Simulation summary

an estimate of Ce³⁺'s light (PBEsol ΔSCF and a learned potential's force constants, scaled to measurement) gives YS2 (C2/m) an estimated energy of Ce³⁺'s 5d-4f emission of 2.44 eV.
DFT (r2SCAN) predicts that the (331) face of cubic WRu₂Be (Fm3̄m) has a surface energy of 3.4 J/m2.
DFT (r2SCAN) predicts that monoclinic Sc₂Ti₃Ge₄ (P2₁/c) (anion: Ge) has an energy of hydrolysis to GeH4 of -2.15 eV per H₂O.
r2SCAN+U gives CuMg3V16O36 (P1) a volume of 12 Å³/atom.
the study of adsorption in HSE06+D4 (starting from r2SCAN's structures) predicts that the (131) surface of Zr6N5 (C2/m) has an adsorption energy of H by HSE06+D4 of -0.74 eV, an adsorption energy of Cl by HSE06+D4 of -2.57 eV and an adsorption energy of H less that of Cl by HSE06+D4 of 1.82 eV.
DFT (r2SCAN) gives the (302̄) face of monoclinic Hf₂Ti₃Ge₄ (P2₁/c) a work function of 4.0 eV.
hybrid DFT (HSE06) gives Ga8O5(BO4)(BO3)3 (Cm) a theoretical least direct gap of 4.84 eV and a theoretical band gap with spin-orbit coupling of 4.82 eV. In experiments on Ga8O5(BO4)(BO3)3 (C2/m), the band gap is 4.46 eV (powder, hydrothermal synthesis).
DFT (r2SCAN) predicts that orthorhombic Co₂AlO₄ (Imma) has a volume of 9 Å³/atom.
DFT (r2SCAN) predicts that Ti2Be2Ga (P4/mbm) has a net magnetic moment of 0.0 μB/atom.
HSE06+D3 gives tetragonal RbNdTe₄ (P4/nbm) a volume of 34 Å³/atom. In the lab, it shows a volume of 36.10 Å³/atom (diffraction).
r2SCAN+rVV10 gives the (100) face of cubic SrNb₂O₆ (Pm3̄) (atoms: as cut) a semilocal ionisation energy of 5.93 eV and a semilocal electron affinity of 3.97 eV.
DFT (r2SCAN) predicts that scheelite-type BaWO₄ (I4₁/a) has a depth of the self-trapped electron's level of 2.50 eV and an electron self-trapping energy of 1.01 eV.